InSn in Pm-3m / r2SCAN / electronic density of states near the Fermi level (within about 0.2 eV): 0.524 states/eV per atom / Fermi-surface average of v<sub>F</sub>: 13.46 10⁵ m/s
AgBSi in P6<sub>3</sub>/mmc / LDA / electronic density of states near the Fermi level (within about 0.2 eV): 0.150 states/eV per atom
ZnSiO<sub>3</sub> (zinc metasilicate) in Ibam, [100] axis strained uniaxially by -0.75% / PBEsol / volume: 14.0 Å^3/atom; vs observed: unstrained ZnSiO3 (C2/c): volume = 11.05 Å³/atom (diffraction)
ZrTiGe<sub>2</sub> (zirconium titanium germanide) in Pmma, biaxial ε<sub>∥</sub> = +1%, (001) plane / MACE-MPA-0 (machine-learned potential) (remark: doubtful) / strain energy E<sub>s</sub>: 3.068 meV atom⁻¹ / avg. in-plane stress (+ = tension): 2.673 GPa
Mg<sub>2</sub>MnNb<sub>2</sub>O<sub>8</sub> (magnesium manganese niobium oxide) in C2/c / PBE+U / largest local magnetic moment (spin contribution): 4.610 μ_B
GeIn2Te4 in R3m / r2SCAN+rVV10 / unit-cell parameter a: 4.208 Å / c: 40.97 Å / volumetric mass density: 6.444 g/cm³ / average nearest-neighbor distance: 2.894 Å
HfTiO<sub>4</sub> (hafnium titanate) in C2/m, biaxial ε<sub>∥</sub> = +3%, (010) plane / PBE / strain along the (010) plane normal: -2.611 %
TaNbN<sub>2</sub> (tantalum niobium nitride) in P3m1 / MACE-MPA-0 (machine-learned potential) / volume: 12.8 Å^3/atom
TaNbCo<sub>6</sub> intermetallic in P4/mmm / SevenNet-l3i5 (machine-learned potential) / lowest zone-centre optic mode frequency (negative when imaginary): 100.4 cm^-1
AsGa<sub>5</sub>P<sub>4</sub> in Cm / r2SCAN / volumetric mass density: 4.388 g/cm³ / average nearest-neighbor distance: 2.367 Å / unit-cell parameter a: 12.88 Å / lattice constant b: 3.885 Å / c: 9.514 Å / β (conventional cell): 119.5 deg
BN in Fmm2, +4.5% biaxial strain in the (010) plane, other dimensions held / LDA / lowest zone-centre optic mode frequency (negative when imaginary): 744.5 cm^-1
Sc<sub>2</sub>InGaO<sub>6</sub> (scandium indium gallium oxide) in R3, [0001], [11-20] shear strain component = +4.5% / HSEsol / calculated lowest direct band-gap energy E<sub>dir</sub>: 5.481 eV
TaWMo<sub>2</sub>P<sub>4</sub> (tantalum tungsten molybdenum phosphide) in Pmm2, biaxial ε<sub>∥</sub> = -1.6%, (001) plane / r2SCAN / volume: 14.5 Å^3/atom
rutile stannic oxide / LDA / calculated lowest direct band-gap energy E<sub>dir</sub>: 1.088 eV; vs observed: band gap = 3.7 eV (n-type)
AsGa<sub>6</sub>Sb<sub>5</sub> in P3m1 / MACE-MPA-0 (machine-learned potential) / lowest zone-centre optic mode frequency (negative when imaginary): 28.66 cm^-1
TaTi3Si4 in Pmmm / PBE / formation energy: -0.46 eV atom⁻¹